Simulation summary

Crystal  Symmetry  measured  Theory  Remark  Result
Ba2O6PdTe  #225  -  r²SCAN  -  density ρ 7.06 g cm⁻³; signed distance to the hull of all other phases (positive above) 53 meV atom⁻¹; cohesive energy (E_coh) 4.65 eV atom⁻¹
Ba3Ge2O7  #5  -  HSE06  -  volume per atom 17.0 Å³ per atom
Cs2PbCrCl6  I4/m  -  r2SCAN+rVV10  the magnetic order is undecided  total magnetic moment per atom 0.00 μB per atom
CsMnCl3  R-3m  density 3.49 g/cm³ (CsMnCl3 I (rhombohedral, 9-layer), X-ray density)  r2SCAN+rVV10  -  density ρ 3.62 g cm⁻³; signed distance to the hull of all other phases (positive above) -24 meV atom⁻¹; cohesive energy (E_coh) 3.67 eV atom⁻¹
Ca2CrO6Os  #11  -  r2SCAN+U  -  volume per atom 11.2 Å³ per atom
LuAuTe2  Pna21  -  HSE06  -  calculated bandgap energy 1.29 eV
Ca2CuO3  Immm  band gap 1.7 eV (electron spectroscopy)  r2SCAN+rVV10  -  calculated bandgap energy 1.14 eV
B3CoTa3  #63  -  r²SCAN  -  density ρ 13.67 g cm⁻³; cohesive energy (E_coh) 7.49 eV atom⁻¹; N(E_F) 0.27 per eV per atom
MnF2  P-31m  MnF2 (P42/mnm): density 3.98 g/cm³ (single crystal); MnF2 (rutile, P42/mnm): band gap 9.0 eV  r2SCANh  -  calculated minimum direct band gap 4.34 eV; density ρ 4.06 g cm⁻³
B4LaLiRh4  #22  -  PBE  -  density ρ 6.90 g cm⁻³; signed distance to the hull of all other phases (positive above) 60 meV atom⁻¹; cohesive energy (E_coh) 5.91 eV atom⁻¹; N(E_F) 0.21 per eV per atom
AuBaFTe  #187  -  r2SCAN+rVV10  -  total magnetic moment per atom 0.00 μB per atom
MnNa4Ni3O8  #166  -  PBE+U  -  volume per atom 10.6 Å³ per atom
SrCm2HfO6  #14  -  r²SCAN  -  largest atomic magnetic moment 6.32 μ_B; magnetic polarization J 0.00 T; energy advantage of parallel spin alignment over the best alternative arrangement -8 meV per magnetic atom
K2PtAs2  Cmcm  -  HSE06  -  calculated minimum direct band gap 0.95 eV
Co4H  #221  -  r²SCAN  -  largest atomic magnetic moment 2.15 μ_B; magnetic polarization J 1.79 T; modulus of the electron spin polarization P(E_F) 74 %
Ba4CrCu3O8  #131  -  r2SCAN+U  -  total magnetic moment per atom 0.00 μB per atom